Calculated properties

compound & symmetry & case & theory & remark & result & measured \\
\hline
zinc-blende cadmium monoxide & - & V$_{\mathrm{O}}^{×}$, 32-atom supercell & DFT (LDA) & - & theoretical widest band gap in the vicinity of the Fermi level 1.008 eV; theoretical E$_{LUMO}$ − E$_{HOMO}$ 1.008 eV & undoped CdO (Fm-3m): optical gap = 2.3 eV \\
C$_2$GeSi$_3$ & Pmm2, no. 25 & V$_{\mathrm{C}}^{×}$ (site 1 of 3), 24-atom supercell & DFT-PBEsol & - & mean radial displacement of the defect's first coordination shell (positive outward) 0.001 Å; maximum atomic displacement in the host lattice 0.504 Å & - \\
NaAgClBr & R3m & (11-20) surface, 8.1 Å film & DFT (LDA) & - & theoretical minimum direct band gap 2.455 eV & - \\
Ni$_2$PdPtSi$_4$Ti$_4$ & Pm, no. 6 & - & DFT-PBE & - & volume per atom 14 Å³ per atom & - \\
BiS$_3$Sb$_3$Te$_3$ & Cm, no. 8 & sheet, 1 monolayer & rev-vdW-DF2 & - & theoretical band gap 0.7 eV & - \\
AuLi$_2$P & P6$_3$/mmc, no. 194 & (0001) surface, thickness t = 3.9 Å & r²SCAN+SOC & - & γ$_{surf}$ 0.4 J/m2 & - \\
iron tribromide (FeBr$_3$) & R-3, no. 148 & - & TPSS & - & maximum site-projected spin moment 3.704 Bohr magnetons & ordered moment = 4.9 μB (single crystal, for Fe, 4.8 K, single-crystal neutron diffraction) \\
As$_2$O$_9$Si$_3$ & P6$_3$/m, no. 176 & sheet, 2 layers thick & DFT-HSE06 & - & theoretical minimum direct band gap 6.683 eV & - \\
CsCl-type AlPd & - & (110) surface, thickness t = 12.9 Å & DFT-PBE & - & work function 4.7 eV & - \\
GeSi$_2$Sn & R3m, no. 160 & (11-20) surface, 10.3 Å layer with hydrogen surface passivation & PBE+D3(BJ) & - & electron affinity 3.5 eV & - \\
LaAgO2 & P63/mmc & (11-20) surface, 7.7 Å film & DFT-r2SCAN & - & IP 4.4 eV & - \\
rock-salt scandium(III) nitride & Fm-3m, no. 225 & H$_{\mathrm{i}}^{×}$, Sc-rich environment, 32 atoms per supercell & DFT (LDA) & doubtful: it includes the strain energy of another functional's geometry & defect formation enthalpy ΔH$_f$ 0.4 eV & - \\
InAlPSb & Pmm2 & - & DFT-r2SCAN & - & lattice parameter a 4.212 Å; cell length b 4.287 Å; length of lattice vector c 6.037 Å & - \\
Mg2Hg2Se3Te & P3m1 & As substituting for Te, 1 in 4 & DFT-PBE & - & lattice parameter a 4.389 Å; length of lattice vector c 14.40 Å; average bond length at the dopant site (4 nearest neighbors) 2.590 Å; relative variation of the volume per atom -1.599 % & - \\
Pb3SSeTe & P3m1 & (11-20) surface, 8.9 Å film & DFT-HSE06 & - & theoretical minimum direct band gap 1.829 eV & - \\
Ga3P2As & Cm & neutral Ga-on-As antisite (site 2 of 2), 36-atom cell, from the pure elements & PET-OMat-S (machine-learned potential) & - & defect formation enthalpy ΔH$_f$ 2.1 eV & - \\
Al$_4$AsP$_2$Sb & Pm, no. 6 & Si$_{\mathrm{P}}$ (site 2 of 2), 12.5% Si-doped & DFT (LDA) & doubtful & total magnetic moment per cell 0.000 Bohr magnetons; maximum site-projected spin moment 0.000 Bohr magnetons & - \\
Cu$_3$Zn & P-6m2, no. 187 & V$_{\mathrm{Zn}}^{×}$, Zn-rich environment, 36 atoms per supercell & PET-OMAD-S (machine-learned potential) & - & defect formation enthalpy ΔH$_f$ 0.9 eV & - \\
anti-ThCr2Si2-type Ce2BiO2 & - & - & DFT-PBE & - & lattice parameter a 4.029 Å; length of lattice vector c 13.14 Å; mass per unit volume 8.115 g/cc; nearest-neighbor distance averaged over all atoms 2.581 Å; closest atom–atom distance 2.343 Å & a = 4.037, c = 13.746 Å (ThCr2Si2-type, powder, diffraction) \\
C$_2$HfSi & R3m, no. 160 & (11-20) surface, thickness t = 9.9 Å & DFT-PBE & - & electron affinity 2.9 eV & - \\
caesium hexachlorogermanate (Cs$_2$GeCl$_6$) & Fm-3m, no. 225 & (111) surface, thickness t = 11.8 Å & DFT-HSE06 & - & IP 7.5 eV & - \\
Si$_2$TiZr & - & (100) film, slab thickness of about 7 Å, indexed in the ordered cell, Ti atoms nearest the surface replaced with Co & DFT-PBE & - & work function 4.1 eV & - \\
WGeSi & I4mm & V substituting for W, 1 in 9 & DFT-PBE & - & substitution energy -0.6 eV & - \\
Al$_3$InN$_4$ & C2/m, no. 12 & - & DFT-PBEsol & - & mass per unit volume 5.591 g/cc; nearest-neighbor distance averaged over all atoms 2.078 Å; mean interatomic distance between aluminum and its 6 nearest neighbouring atoms 2.060 Å & - \\
NbS$_3$SeW & Pmm2, no. 25 & - & PBE+D3(BJ) & - & ΔE$_f$ -1.0 eV per atom & - \\
Ge$_2$SeSnTe$_2$ & P3m1, no. 156 & V$_{\mathrm{Ge}}^{×}$ (next to 3 Se and 3 Te), 24-atom supercell, elemental reference states & DFT (LDA) & - & defect formation enthalpy ΔH$_f$ 0.5 eV & - \\
NbO$_4$V & Cmmm, no. 65 & - & DFT-PBE & - & lattice parameter a 6.624 Å; cell length b 6.731 Å; length of lattice vector c 3.002 Å; mass per unit volume 5.157 g/cc; nearest-neighbor distance averaged over all atoms 2.000 Å; mean interatomic distance between niobium and its 6 nearest neighbouring atoms 2.011 Å & - \\
Al$_2$AsGa$_2$P$_3$ & Amm2, no. 38 & - & DFT-PBE & - & volume per atom 22 Å³ per atom & - \\
FeB-type titanium monosilicide & Pnma, no. 62 & - & DFT-PBEsol & - & volume per atom 14 Å³ per atom & - \\
2H-plumbous iodide & - & sheet, 1 monolayer & PBE+D3(BJ) & - & average electron effective mass 0.27 m_0 & - \\
scandium sesquioxide (Sc$_2$O$_3$) & - & (0001) film, film thickness ~7 Å & rSCAN & doubtful & IP 8.9 eV & - \\
elemental tantalum (Ta) & Im-3m, no. 229 & (110) surface, thickness t = 14.1 Å & DFT-r2SCAN & - & work function 4.8 eV & work function = 4.8 eV (single crystal, (110) face, linear temperature fit extrapolated to 0 K, thermionic emission) \\